Simulation summary

At the r2SCAN meta-GGA level, trigonal UAu2Al2 (space group P-3m1) shows a net spin moment of 0.00 μB per atom.
According to r²SCAN+U, monoclinic Co3F8 (space group C2/m) has a largest atomic magnetic moment of 3.08 μB, a J_s of 0.43 T and a FM stabilisation energy against the most favourable competing order of -51 meV per magnetic atom.
At the r2SCAN meta-GGA level, rhombohedral RbWF7 (space group R3) shows a volume of 17.2 A^3/atom.
At the r2SCAN meta-GGA level, tetragonal CsLiPb2 (space group I-42d) shows a net spin moment of 0.00 μB per atom.
At the HSE06 hybrid DFT level, orthorhombic K2ZnTe2 (space group Imm2) shows a theoretical electronic band gap of 1.30 eV. In the lab, K2ZnTe2 (Ibam) shows a band gap of 3.0 eV (powder, optical).
At the r²SCAN0 level, cubic Cs2LiAlF6 (space group Fm-3m) shows a net spin moment of 0.00 μB per atom.
At the DFT (PBE) level, hexagonal NaLiTe (space group P6_3/mmc) shows a ΔE_f of -0.96 eV/atom.
According to r2SCAN meta-GGA, tetragonal Yb7Pb3O2 (space group I4/mmm) has a density of 10.61 g cm⁻³, an energy relative to competing phases of 0 meV atom⁻¹, an atomisation energy per atom of 3.91 eV/atom and a DOS at the Fermi level of 2.06 per eV per atom.
At the r²SCAN+rVV10 level, Cs2CdFe(CN)6 (space group Fm-3m) shows a density of 3.23 g cm⁻³, an energy relative to competing phases of 24 meV atom⁻¹ and an atomisation energy per atom of 5.38 eV/atom.
According to HSEsol, rhombohedral K4BeP2 (space group R-3m) has a ΔE_f of -0.42 eV/atom.
According to r2SCAN meta-GGA, hexagonal UTaB4 (space group P6/mmm) has a ΔE_f of -0.78 eV/atom.
According to TASK, rhombohedral SrZrN2 (space group R-3m) has a TASK-calculated energy separation between the lowest direct gap and the fundamental gap of 0.52 eV.
At the r²SCAN+U level, Li2CoSiO4 (space group I-42m) shows a volume of 10.1 A^3/atom.
According to r2SCAN meta-GGA, hexagonal Hf2ZrO3 (space group P-62m) (NSP calculation) has a density of 10.95 g cm⁻³, an atomisation energy per atom of 7.30 eV/atom and a DOS at the Fermi level of 0.01 per eV per atom.
At the r²SCAN+U level, rhombohedral CdMn3O6 (space group R-3) shows a theoretical minimum vertical gap between the valence and conduction bands of 1.22 eV.
According to r2SCAN meta-GGA, LiGaSnF6 (space group Pc) has a volume of 13.5 A^3/atom.
According to r²SCAN+rVV10, Mn2IBrCl2 (space group R3m) has a theoretical minimum vertical gap between the valence and conduction bands of 2.02 eV.
At the r2SCAN meta-GGA level, orthorhombic BaSr5O6 (space group Cmmm) shows a density of 5.19 g cm⁻³, an energy relative to competing phases of 25 meV atom⁻¹ and an atomisation energy per atom of 5.25 eV/atom.
According to r2SCAN meta-GGA, BaTi2SnO6 (space group I4mm) has a theoretical electronic band gap of 1.50 eV.
According to r²SCAN+U+rVV10, CrO(OH) (space group R3m) has a density of 4.11 g cm⁻³ and an energy relative to competing phases of 20 meV atom⁻¹. Experimentally, CrO(OH) (bracewellite, Pnma) has a density of 4.286 g/cm³ (calculated from X-ray cell).
At the r²SCAN+rVV10 level, monoclinic Tl2HgO2 (space group P2_1/c) shows a shear modulus G of 11.6 GPa and an E of 30.5 GPa.
At the r2SCAN meta-GGA level, orthorhombic Be2ScF7 (space group Immm) shows a density of 1.70 g cm⁻³, an energy relative to competing phases of 44 meV atom⁻¹ and an atomisation energy per atom of 5.54 eV/atom.
At the DFT (PBE) level, MnSi2P4 (space group Cm) shows a net spin moment of 0.14 μB per atom.
According to HSE06 hybrid DFT, monoclinic bismuth(III) chloride (space group P2_1/m) has a theoretical minimum vertical gap between the valence and conduction bands of 4.14 eV.
At the r²SCAN+U level, orthorhombic FeV2SbO8 (space group Imm2) shows a net spin moment of 0.00 μB per atom.
According to r2SCAN meta-GGA, hexagonal BaAlSi (space group P-6m2) has a volume of 27.9 A^3/atom.
According to r²SCAN+U+rVV10, monoclinic Cs2MnF5 (space group C2) has a density of 4.70 g cm⁻³ and an energy relative to competing phases of 8 meV atom⁻¹.
At the r²SCAN+U+rVV10 level, tetragonal K2CuFeCl6 (space group P4/m) (remark: the magnetic order is undecided) shows a largest atomic magnetic moment of 4.00 μB, a J_s of 0.00 T, an absolute DOS spin polarization at E_F of 0.0 % and a FM stabilisation energy against the most favourable competing order of -73 meV per magnetic atom.
At the r²SCAN+U level, cubic Ba2BeUO6 (space group Fm-3m) shows a density of 7.59 g cm⁻³ and an energy relative to competing phases of 231 meV atom⁻¹.
At the r²SCAN+D4 level, CdAlCl4 (space group R-3) shows a theoretical electronic band gap of 3.35 eV.
At the r²SCAN+rVV10 level, orthorhombic Sr3InAs3 (space group Pnma) shows a ΔE_f of -1.22 eV/atom.
At the DFT (PBE) level, Ta2CrCo3Sb3 (space group Imm2) shows a density of 10.07 g cm⁻³, an energy relative to competing phases of 11 meV atom⁻¹, an atomisation energy per atom of 5.02 eV/atom and a DOS at the Fermi level of 0.49 per eV per atom.